First-principles data

- HfZrCTe (space group P6₃mc), substitutional P on the Te site, 1 out of 8: DFT-r2SCAN lattice parameter along the a axis 3.526 Å, unit-cell parameter c 13.05 Å, average distance from the dopant site to its 6 nearest neighbors 2.809 Å, relative change in volume per atom -1.779 %
- InSiTe₃ (space group P-31m): r2SCAN+D3(BJ) lattice parameter along the a axis 7.083 Å, unit-cell parameter c 7.221 Å
- Fe3Al (space group Fm-3m), Ag substituting for Al, 25% Ag: DFT-PBEsol lattice parameter along the a axis 5.715 Å, average distance from the dopant site to its 8 nearest neighbors 2.536 Å, relative change in volume per atom 2.846 %
- corundum-type In₂S₃: DFT-r2SCAN lattice parameter along the a axis 6.602 Å, unit-cell parameter c 17.74 Å; vs observed: a = 6.561, c = 17.57 Å (diffraction)
- AgCd₂InS₄ (space group I-42m), substitutional Ti on the In site, 1 out of 5: DFT-r2SCAN lattice parameter along the a axis 5.865 Å, unit-cell parameter c 11.54 Å, average distance from the dopant site to its 4 nearest neighbors 2.364 Å, relative change in volume per atom -0.772 %
- chalcopyrite ZnSnP₂, substitutional Fe on the Sn site, 1 out of 8: DFT-r2SCAN lattice parameter along the a axis 5.612 Å, unit-cell parameter c 11.24 Å, average distance from the dopant site to its 4 nearest neighbors 2.328 Å, relative change in volume per atom -1.980 %
- Ca₃Zn₂Ga₉ (space group C2/m): DFT-r2SCAN lattice parameter along the a axis 13.39 Å, length of lattice vector b 9.790 Å, unit-cell parameter c 4.291 Å
- CrSnO2 (space group P63/mmc): DFT-r2SCAN lattice parameter along the a axis 3.058 Å, unit-cell parameter c 13.09 Å
- Sr2PtNi3Sb4 (space group P-4m2): DFT-r2SCAN lattice parameter along the a axis 4.549 Å, unit-cell parameter c 10.28 Å
- KCuSi₂ (space group P4/mmm): DFT-HSE06 lattice parameter along the a axis 5.043 Å, unit-cell parameter c 6.543 Å, density 1.585 g/cm³, nearest-neighbor distance averaged over all atoms 2.520 Å, mean shortest distance from Si to any other atom 2.064 Å
- Cu₃AsS₄ (space group P-43m), substitutional Mg on the As site, 1 out of 4: DFT-r2SCAN lattice parameter along the a axis 5.266 Å, average distance from the dopant site to its 4 nearest neighbors 2.431 Å, relative change in volume per atom 0.563 %
- Cs₂TcF₆ (space group P-3m1), substitutional K on the Cs site, 16.7% K-doped: DFT-r2SCAN lattice parameter along the a axis 6.173 Å, unit-cell parameter c 4.986 Å, average distance from the dopant site to its 12 nearest neighbors 3.066 Å, relative change in volume per atom -2.183 %
- Ni3Cu (space group R-3m): DFT-PBEsol lattice parameter along the a axis 2.460 Å, unit-cell parameter c 24.22 Å, density 9.405 g/cm³, nearest-neighbor distance averaged over all atoms 2.447 Å, smallest interatomic separation 2.442 Å
- Zr₂Ti₃NbN₆ (space group Pm): DFT-r2SCAN lattice parameter along the a axis 5.381 Å, length of lattice vector b 3.095 Å, unit-cell parameter c 7.623 Å
- UCuPO (space group P4/nmm): DFT-PBEsol lattice parameter along the a axis 3.700 Å, unit-cell parameter c 8.141 Å, density 10.38 g/cm³, nearest-neighbor distance averaged over all atoms 2.317 Å, smallest interatomic separation 2.287 Å; vs observed: a = 3.793 Å
- Zr₂PdAl₃ (space group P6₃/mmc), substitutional Li on the Pd site, 1 out of 6: DFT-r2SCAN lattice parameter along the a axis 5.360 Å, unit-cell parameter c 8.360 Å, average distance from the dopant site to its 6 nearest neighbors 2.641 Å, relative change in volume per atom 0.320 %
- MgCd2HgTe4 (space group P3m1): DFT-r2SCAN lattice parameter along the a axis 4.624 Å, unit-cell parameter c 15.11 Å
- Cd₂ZnSSe₂ (space group P3m1), substitutional Al on the Zn site, 1 out of 4: DFT-r2SCAN lattice parameter along the a axis 4.182 Å, unit-cell parameter c 10.32 Å, average distance from the dopant site to its 4 nearest neighbors 2.429 Å, relative change in volume per atom 1.845 %
- TlSeO₂F (space group P2₁/m): DFT-HSE06 lattice parameter along the a axis 4.619 Å, length of lattice vector b 6.336 Å, unit-cell parameter c 7.645 Å, density 5.159 g/cm³, nearest-neighbor distance averaged over all atoms 1.944 Å, lattice parameter β (conventional cell) 105.8 deg
- D019 WIr₃: DFT-r2SCAN lattice parameter along the a axis 5.520 Å, unit-cell parameter c 4.405 Å; vs observed: a = 5.496, c = 4.39 Å (diffraction)
- MgAuCu2 (space group I4/mmm): DFT-r2SCAN lattice parameter along the a axis 3.858 Å, unit-cell parameter c 7.719 Å
- MgAl₂O₄ spinel, substitutional Ti on the Al site, 1 out of 16: DFT-r2SCAN lattice parameter along the a axis 8.116 Å, average distance from the dopant site to its 6 nearest neighbors 2.036 Å, relative change in volume per atom 1.158 %
- Sn₃Si₅C₆Ge₂ (space group P1), substitutional B on the C site (site 4 of 6), 1 out of 12: DFT-PBEsol lattice parameter along the a axis 3.346 Å, length of lattice vector b 6.085 Å, unit-cell parameter c 11.96 Å, average distance from the dopant site to its 4 nearest neighbors 2.106 Å, relative change in volume per atom 0.677 %
- MnPdO₄, substitutional N on the O site (next to 2 Mn and 1 Pd) in a sheet, 1 out of 24: DFT-r2SCAN (remark: not the ground state; doubtful) lattice parameter along the a axis 2.942 Å, length of lattice vector b 5.130 Å, z_max − z_min of the atomic positions 1.978 Å, average distance from the dopant site to its 3 nearest neighbors 1.903 Å, relative change in area per atom 0.354 %
- Cu2FeSiS4 (space group Pmn21), In substituting for Si, 1 in 4: DFT-r2SCAN lattice parameter along the a axis 7.446 Å, length of lattice vector b 6.411 Å, unit-cell parameter c 6.150 Å, average distance from the dopant site to its 4 nearest neighbors 2.451 Å, relative change in volume per atom 2.607 %
- W2S3Se (space group Pc): r2SCAN+D3(BJ) lattice parameter along the a axis 6.568 Å, length of lattice vector b 6.399 Å, unit-cell parameter c 5.543 Å
- CdZnSSe (space group P-4m2): DFT-r2SCAN lattice parameter along the a axis 4.058 Å, unit-cell parameter c 11.66 Å
- AlBN₂ (space group C222), substitutional Si on the B site, biaxially strained by +3% in the (110) plane ({100} in cubic notation), 12.5% replaced by silicon: DFT-PBEsol lattice parameter along the a axis 3.914 Å, length of lattice vector b 4.068 Å, unit-cell parameter c 8.470 Å, average distance from the dopant site to its 4 nearest neighbors 1.773 Å, relative change in volume per atom 1.847 %
- Hf₃GeCN (space group P-3m1): DFT-r2SCAN lattice parameter along the a axis 3.252 Å, unit-cell parameter c 18.75 Å
- Ba₂In₂Bi₂P (space group C2/m): DFT-r2SCAN lattice parameter along the a axis 13.17 Å, length of lattice vector b 4.376 Å, unit-cell parameter c 8.694 Å
- Tl2ZrBr6 (space group C2/m), Pb substituting for Tl, 1 in 8: DFT-r2SCAN lattice parameter along the a axis 12.97 Å, length of lattice vector b 7.485 Å, unit-cell parameter c 7.700 Å, average distance from the dopant site to its 5 nearest neighbors 3.105 Å, relative change in volume per atom 0.139 %
- Ga₆AlPAs₆ (space group R3m): DFT-r2SCAN lattice parameter along the a axis 3.987 Å, unit-cell parameter c 68.39 Å